Computed values

Calculations on Fe2Mo3O8 (P63mc, No. 186) with HSE06+D3 (remark: D3 may have made this false) yield a calculated band gap of 2.01 eV. In the lab, it shows a band gap of 1.08 eV (300 K, ellipsometry). Calculations on orthorhombic K3SbS4 with PBE0 yield a calculated band gap of 4.16 eV. With G0W0@r²SCAN, plus r²SCAN's shift by spin-orbit coupling, we obtain for demicheleite-(Cl) (BiSCl) (on the r2SCAN+rVV10 structure) a calculated band gap of 2.18 eV. In experiments on it, the band gap is 1.89 eV (SbSI type). Calculations on chrysoberyl (BeAl2O4) (on the r2SCAN structure) with r²SCANh yield a calculated band gap of 8.27 eV. In experiments on BeAl2O4 (Pnma), the band gap is 9.0 eV (single crystal, 300 K, estimate from VUV reflection and luminescence excitation spectra). With vdW-DF2, we obtain for K3B6O10Br (R3m, No. 160) a calculated band gap of 4.83 eV. Calculations on Na6Si3OS8 (P21/c, No. 14) with HSEsol yield a calculated band gap of 4.56 eV. As measured, Na6Si3OS8 (monoclinic) has a band gap of 3.57 eV. Calculations on rutile MnF2 (on the r2SCAN+U structure) with B3LYP yield a calculated band gap of 4.88 eV. As measured, it has a band gap of 9.0 eV (rutile). With r²SCAN+rVV10, we obtain for La4FeSb2Se10 (Pbcm, No. 57) a calculated band gap of 0.33 eV. Calculations on NaSc(SeO3)2 (Pnma, No. 62) with LAK yield a calculated band gap of 4.40 eV. Experimentally, it has an optical gap of 5.5 eV (298 K, UV-vis diffuse reflectance). With B3LYP, we obtain for Cs2ZnSn3Se8 (P212121, No. 19) (remark: it relaxed far from the starting structure) a calculated band gap of 2.58 eV. In experiments on it, the band gap is 2.12 eV (orthorhombic). Calculations on ScSI (Pmmn) (on the r2SCAN+rVV10 structure) with r²SCAN0 yield a calculated band gap of 3.55 eV. With r²SCAN0, we obtain for Cu2ZnSnS4 (I-4) a calculated band gap of 2.41 eV. Calculations on orthorhombic PdSe2 (Pbca, No. 61) (on the r2SCAN+rVV10 structure) with HISS yield a calculated band gap of 0.95 eV. Measurements on it find a band gap of 0.4 eV (orthorhombic, polycrystal, thermal gap, p-type). With r²SCAN+U+rVV10, we obtain for CdCl2-type NiCl2 a calculated band gap of 3.19 eV. As measured, it has a band gap of 4.7 eV. With PBE, we obtain for NdAlO3 perovskite (R-3c, No. 167) (remark: 4f levels left out) a calculated band gap of 4.36 eV. Calculations on CuNb3O8 (P21/c, No. 14) (on the r2SCAN structure) with r²SCANh yield a calculated band gap of 1.47 eV. When it is measured, the band gap is 1.3 eV (300 K). Calculations on Cs2AgBiCl6 double perovskite (on the r2SCAN+rVV10 structure) with r²SCANh yield a calculated band gap of 2.76 eV. In experiments on it, the band gap is 2.77 eV (double perovskite). Calculations on IrSe2 (Pnma, No. 62) with PBE0 yield a calculated band gap of 1.45 eV. In experiments on it, the optical gap is 1.0 eV (orthorhombic, polycrystal, p-type, approximate value). With PBEsol, we obtain for Sm2Mn3Sb4S12 (C2/m) (remark: 4f levels left out) a calculated band gap of 0.57 eV. When Sm2Mn3Sb4S12 (C2/m) is measured, the optical gap is 1.5 eV. With LAK, we obtain for TbPO4 (I41/amd, No. 141) (remark: 4f levels left out) a calculated band gap of 6.64 eV. Calculations on NaVSi2O6 pyroxene with LDA yield a calculated band gap of 0.00 eV. With LC-ωPBE, we obtain for CsCl-type CsAu (Pm-3m, No. 221) (on the r2SCAN structure) a calculated band gap of 4.45 eV. When it is measured, the optical gap is 2.6 eV (optical absorption). With HISS, we obtain for La2ZrS5 (Pnma, No. 62) (on the r2SCAN structure) a calculated band gap of 2.23 eV. With PBE+D3, we obtain for beta-Ag2MoO4 (remark: D3 may have made this false) a calculated band gap of 1.95 eV. Measurements on it find an optical gap of 3.38 eV (the highest of five samples, the lowest being 3.30 eV, at an unstated temperature, by diffuse reflectance, on a powder).